Calculated properties

hybrid DFT (HSE06) predicts that SbTeY2 (R-3m, rhombohedral) has a D(E) averaged from about 0.2 eV below to about 0.2 eV above EF of 0.345 states/eV per atom and an avg. Fermi velocity vF of 7.547 10⁵ m/s.
DFT (LDA) gives hcp indium metal a D(E) averaged from about 0.2 eV below to about 0.2 eV above EF of 0.472 states/eV per atom, an avg. Fermi velocity vF of 13.11 10⁵ m/s, an intraband plasma frequency ωp (isotropic average) of 9.886 eV, a bare in-plane plasma frequency ωp,ab of 9.519 eV, a Drude ħω_p (c-axis component) of 10.58 eV and a (ρλ)_avg over directions of 7.497 10⁻¹⁶ Ω m². When In (I4/mmm) is measured, the plasma energy is 10.9 eV (unrestricted Drude plus two-Lorentz fit).
DFT (PBEsol) predicts that C5Mo2Si3 (R3m, rhombohedral) has a D(E) averaged from about 0.2 eV below to about 0.2 eV above EF of 0.344 states/eV per atom.
r²SCAN+rVV10 gives Al5MoTi2 (Pmm2, orthorhombic) a D(E) averaged from about 0.2 eV below to about 0.2 eV above EF of 0.533 states/eV per atom.
DFT (PBEsol) predicts that Pd3W (I4/mmm, tetragonal) (at 5 gigapascals) has a D(E) averaged from about 0.2 eV below to about 0.2 eV above EF of 0.638 states/eV per atom and an avg. Fermi velocity vF of 3.976 10⁵ m/s.
AM05 predicts that rutile niobium(IV) oxide (P42/mnm, tetragonal) has a D(E) averaged from about 0.2 eV below to about 0.2 eV above EF of 0.496 states/eV per atom.
DFT (r2SCAN) predicts that SnGe (Pmna) (+1% uniaxial strain along [010]) has a D(E) averaged from about 0.2 eV below to about 0.2 eV above EF of 0.072 states/eV per atom, a total energy per atom referenced to zero strain of 0.799 meV per atom and an applied uniaxial stress (σ > 0 for tension) of 0.852 GPa.
DFT (r2SCAN) predicts that Cu2P4Sr (I4/mmm, tetragonal) has a D(E) averaged from about 0.2 eV below to about 0.2 eV above EF of 0.291 states/eV per atom.